Within r2SCAN-L, monoclinic NaSbS2 in C2/c is found to have a ΔHf of -0.80 eV atom⁻¹.
dolomite calcium magnesium dicarbonate in R-3 (on the r2SCAN+D4 structure) was studied in r²SCAN, where its ε∞ equals 2.66.
Within vdW-DF2, NaVSi2O6 in C2/c is found to have a spin magnetic moment of V of 1.48 μ_B.
Within r2SCAN+rVV10, hafnium tin carbide MAX phase is found to have an atomization energy per atom of 7.01 eV atom⁻¹.
zinc-blende GaSb in F-43m was studied in RPBE, where its ΔHf equals -0.19 eV atom⁻¹. As measured, it has a formation enthalpy of -41.8 kJ/mol (298 K).
Within r²SCAN, intermetallic Sc2Al in P63/mmc is found to have a ΔHf of -0.38 eV atom⁻¹.
CrP4 in C2/c was studied in PBE+D3, where its magnetic moment equals 0.00 Bohr magnetons per atom.
La3Te4 in I-43d was studied in MS2, where its a-axis lattice constant equals 9.589 angstrom. Measurements on it find a = 9.619 Å (diffraction).
Within r2SCANh, tritantalum pentanitride in Cmcm (remark: the highest of several in any direction) is found to have a longitudinal optical phonon frequency at the Γ point of 975 cm^-1.
scandium orthoaluminate perovskite was studied in r²SCAN, where its theoretical smallest direct gap equals 5.36 eV.
Within BLYP, bcc elemental chromium is found to have a theoretical energy gap of 0.00 eV. Experimentally, it has a band gap of 0 eV (a metal, no gap).
ulexite (NaCaB5O6(OH)6·5H2O) was studied in SCAN, where its a-axis lattice constant equals 6.580 angstrom, its lattice parameter b equals 8.693 angstrom, its unit-cell edge length c equals 12.695 angstrom, its angle between the b and c axes equals 105.31 deg, its unit-cell angle β equals 90.34 deg and its unit cell angle ∠(a, b) equals 108.74 deg.